Computed values

| compound | space group | system | method | remark | result | measured |
|---|---|---|---|---|---|---|
| CuAg7O4 | R-3m, No. 166 | Cu_Ag^0 (site 2 of 3), 24 atoms per supercell | PBE | - | mean outward shift of the defect site's first shell of neighbours -0.245 Å; largest shift of a host atom 0.248 Å | - |
| (11-20) Y3Si2I surface | P-3m1, No. 164 | 6.2 Å thin film | PBEsol | - | work function 3.5 eV | - |
| Ga5AlN4P2 | Cm, No. 8 | C_N (site 1 of 4), dopant: C, 8.33% | PBE | - | lattice constant a 12.82 Å; lattice constant b 3.362 Å; lattice constant c 8.240 Å; mean distance from the doped site to its 4 nearest neighbours 2.013 Å; change in volume per atom -0.004 % | - |
| (110) CuAl surface | P4/mmm, No. 123 | 8.2 Å thin film | RPBE+D3 | - | work function 4.3 eV | - |
| MoSSe | P-3m1 | sheet, 3 layers | HSE06@PBE | - | calculated band gap 1.2 eV | MoSSe (P3m1): optical gap = 1.78 eV (film, 1 layer, 0 K, photoluminescence of the neutral exciton) |
| Sb4S3Se3 | Pm, No. 6 | As_Se (site 5 of 6), 1-in-12 replacement | MACE-MPA-0+D3(BJ) (machine-learned potential) | - | substitution energy 1.0 eV | - |
| (001) Pt2Mo-type VNi2 surface | - | 15.0 Å thin film | PET-MAD-S 1.6 (machine-learned potential) | - | surface energy 2.8 J/m2 | - |
| C14 HfAl2 | P63/mmc | Zr substituting for Hf, 1 in 12 | PBE | doubtful: it includes the strain energy of another functional's geometry | substitution energy -0.2 eV | - |
| ZrSnTe | P4/nmm, No. 129 | Zr_i^0, 24 atoms per supercell | PBE | - | density of states within about 0.4 eV of the Fermi level 0.520 states/eV per atom | - |
| (110) HfBiZn surface | P4/mmm, No. 123 | 6.8 Å thin film | PBEsol | doubtful: the cells may differ in a second way, such as a distortion that only some of them made, so their differences needn't come from the stated change | work function 4.4 eV | - |
| (100) rutile-type RhO2 surface | - | 6.7 Å thin film | PBE | - | density of states within about 0.2 eV of the Fermi level 0.941 states/eV per atom | - |
| Ti6Ni16Ge7 | Fm-3m | neutral Ni interstitial, 29-atom cell, from the pure elements | r²SCAN | - | formation energy -0.2 eV | - |